First-principles data

Li2SrTaNbO7 (Cmmm) by HSE03 -> calculated smallest direct gap 2.986 eV
BaSr2Ti3O9 (P4/mmm), +0.8% biaxial strain in the (001) plane by WC -> calculated smallest direct gap 2.053 eV
Hf3TiO8 (No. 115) by GW (G0W0@PBE) -> calculated smallest direct gap 3.912 eV
Zn5SSe4 (No. 160), (0001)-plane biaxial strain: +1% by PBEsol -> calculated smallest direct gap 1.258 eV; vs experimental value: ZnS0.2Se0.8 (P63mc): band gap = 2.84 eV (nanostructure, UV-vis absorption edge)
Ba2YTaF12 (No. 21), +2% axial strain along [010] at fixed cross-section by LDA -> calculated smallest direct gap 4.421 eV
B1 LiCl, at 12 GPa by PBE -> calculated smallest direct gap 7.311 eV; vs experimental value: LiCl (NaCl structure, Fm-3m) at ambient pressure: band gap = 9.4 eV
cubic LaAlO3 (Pm-3m) by GW (G0W0@PBEsol) -> calculated smallest direct gap 5.078 eV; vs experimental value: LaAlO3 (perovskite, R-3c): band gap = 5.6 eV
SnSi3C4 (No. 215), (111)-plane biaxial strain: -1% by mBJ+SOC -> calculated smallest direct gap 2.352 eV
Mo4Se3S5 (Cm), -2.4% biaxial strain in the (100) plane by r2SCAN+rVV10 -> calculated smallest direct gap 1.360 eV
TiSiO4 (No. 113) by HSEsol -> calculated smallest direct gap 3.236 eV
WMoSe4 (No. 51), (100)-plane biaxial strain: +3% by GFN1-xTB (tight binding) -> calculated smallest direct gap 1.220 eV; vs experimental value: unstrained WMoSe4 (alloy, P63/mmc): smallest direct gap = 1.56 eV (optical absorption at room temperature)
LiAgNb2O6 (No. 146), +3.6% (0001) biaxial strain, out-of-plane dimension fixed by HSE06@PBE -> calculated smallest direct gap 4.628 eV
GaAlAsSb (No. 160) by PBE+D3 -> calculated smallest direct gap 0.302 eV
BaSr2Sn3O9 (No. 123) by HSE06@PBE -> calculated smallest direct gap 3.576 eV
La2MoO6 (No. 148) by GW (G0W0@PBEsol) -> calculated smallest direct gap 3.997 eV; vs experimental value: La2MoO6 (I-42m): band gap = 3.65 eV (powder, absorption edge from reflection spectrum)
CuAu-ordered GaAlAs2 (P-4m2) by PBE+D3 -> calculated smallest direct gap 0.975 eV
In3AlP4 (No. 156) by HSE03 -> calculated smallest direct gap 1.557 eV; vs experimental value: In3AlP4 (alloy, P63mc): band gap = 2.05 eV (nanostructure, 300 K, cathodoluminescence)
ScAlN2 (No. 156) by PBE0 -> calculated smallest direct gap 4.978 eV
Pb2HfZrO6 (No. 123), at 5 GPa by LDA -> calculated smallest direct gap 2.356 eV
demicheleite-(Cl) (BiSCl) (Pnma) by PBE+D3(BJ) -> calculated smallest direct gap 1.894 eV; vs experimental value: band gap = 1.9 eV (powder)
K2PtC2 (P-3m1) by HSE06@PBE -> calculated smallest direct gap 1.743 eV
stannite Cu2CdSnS4 by HSE06 -> calculated smallest direct gap 0.938 eV; vs experimental value: band gap = 1.24 eV (stannite, 300 K, direct, average or recommended value)
WMoS2Se2, nanosheet by PBEsol -> calculated smallest direct gap 1.484 eV
K2Se3 (No. 36) by HSE06@PBE -> calculated smallest direct gap 1.397 eV